formula  space group  system  theory  remark  result  measured
CuZn2GaTe4  I-42m  -  PBEsol  -  net magnetization 0.00 Bohr magnetons per atom  -
KCaSb  P63/mmc  -  HSE06  -  theoretical bandgap energy 0.95 eV  -
EuGaSi  P63/mmc  -  r²SCAN  -  maximum local moment m_max 6.80 μB; magnetization 0.00 T; modulus of the electron spin polarization P(EF) 0.0 %; E(lowest non-FM order) − E(FM) -9 meV per magnetic atom  -
lithium yttrium cobalt nitride LiYCoN2  P2_1/c, no. 14  -  r²SCAN  -  formation energy -0.87 eV atom⁻¹  -
Ca2GeSiN4  I-4, no. 82  -  r²SCAN  -  mean atomic volume 12.5 Å³ per atom  -
beryllium cadmium arsenide Be2CdAs2  P-3m1, no. 164  -  HSE06  -  net magnetization 0.00 Bohr magnetons per atom  -
Zr4NbGa3 intermetallic  I4/mcm, no. 140  -  PBE  -  mean atomic volume 19.4 Å³ per atom  -
Lu2PdSe4  P21/c  no spin  r2SCAN+rVV10  -  theoretical bandgap energy 0.59 eV  -
BaMgSi  P63/mmc  -  r²SCAN  -  formation energy -0.39 eV atom⁻¹  -
potassium zinc phosphide KZnP  P6_3/mmc, no. 194  gap: HSE06, wavelength: 589, thickness: 500  an independent-particle absorption spectrum (r2SCAN, shifted to HSE06's gap)  -  theoretical energy of the absorption threshold above the fundamental gap 0.04 eV; index of refraction at 589 nm 3.03; Δn at 589 nm 1.041  -
Cu3NbS4  I-42m  -  r2SCAN+rVV10  -  formation energy -0.63 eV atom⁻¹  -
Fe2N2H6O3  P-1, no. 2  -  r2SCAN+rVV10  -  mean atomic volume 9.7 Å³ per atom  -
Al3B2P5O20  P1, no. 1  -  DD-r2SCANH  -  lowest direct band-to-band transition energy minus band gap in DD-r2SCANH 0.03 eV  -
rubidium cadmium chloride Rb4CdCl6  R-3c, no. 167  -  G0W0 with the Bethe-Salpeter equation (from r2SCAN)  estimated for the indirect exciton, with the direct one at 6.01 eV  theoretical optical energy gap from BSE on top of G0W0 5.89 eV  -
AuSeBr  P2_1/c, no. 14  -  HSE06  -  theoretical smallest direct gap 1.65 eV  -
Ta3OsC  P4/nmm  -  r²SCAN  -  theoretical bandgap energy 0.00 eV  -
cesium indium chromium chloride Cs4InCrCl8  I4/mmm, no. 139  -  r2SCAN+U  -  mass per unit volume 2.16 g/cm^3; decomposition energy ΔEd (compound minus competing phases) 90 meV per atom  -
rubidium lutetium bromide Rb3LuBr6  R-3c, no. 167  -  PBE  -  mean atomic volume 41.7 Å³ per atom  -
sodium yttrium indium selenide NaY2InSe4  P2/c, no. 13  -  r2SCAN+rVV10  -  mean atomic volume 26.9 Å³ per atom  -
Be2BH4F3  P-1, no. 2  -  r2SCAN+rVV10  -  mean atomic volume 9.6 Å³ per atom  -
Rb3AuC4  R-3m  -  an optimally tuned hybrid (PBE-based, with a spin-orbit correction)  -  min. direct gap minus Eg (optimally tuned hybrid DFT) 0.05 eV  -
L21 GaCoFe2  Fm-3m, no. 225  -  PBE  -  mean atomic volume 12.0 Å³ per atom  volume 11.99 Å³/atom (diffraction)
sodium gold antimonide Na9Au2Sb4  R-3m, no. 166  -  r²SCAN  -  formation energy -0.52 eV atom⁻¹  -
Na3As-type Na3P  -  gap: HSE06, wavelength: 589, thickness: 500  r²SCAN  -  theoretical Kane parameter Ep for the transition across the lowest direct bandgap 4.10 eV  -
wolframite TaInO4  -  -  r2SCAN+U  -  theoretical bandgap energy 4.26 eV  -
LiPO3  Aem2  -  r²SCAN  -  mass per unit volume 2.40 g/cm^3; decomposition energy ΔEd (compound minus competing phases) 18 meV per atom; cohesive energy per atom 5.14 eV atom⁻¹  LiPO3 (phase not stated): density 2.461 g/cm³
silver chromium oxide Ag2CrO4  Fd-3m, no. 227  -  r2SCAN+U  -  mean atomic volume 13.0 Å³ per atom  Ag2CrO4 (Pnma): volume 13.99 Å³/atom (diffraction)
Co2F6·3H2O  Cm, no. 8  -  PBE0  -  electronic band gap at the PBE0 level 4.72 eV  -
Mo2Mn4GaAl intermetallic  R-3m, no. 166  -  r2SCAN with spin-orbit coupling in second variation  -  magnetic anisotropy energy density K calculated with the r²SCAN functional -0.02 MJ/m³; magnetocrystalline anisotropy energy per magnetic atom (r2SCAN) -0.002 meV; r2SCAN orbital moment on the atom with the largest magnetic moment 0.007 μB  -
K2TlVO4  I-42m  -  r2SCAN+rVV10  -  mean atomic volume 19.9 Å³ per atom  -
rubidium gold iodide Rb2AuI  P4/mmm, no. 123  -  HSE06  -  theoretical bandgap energy 1.89 eV  -
RbVAs2O8  C2/m, no. 12  -  r²SCAN  -  formation energy -1.74 eV atom⁻¹  -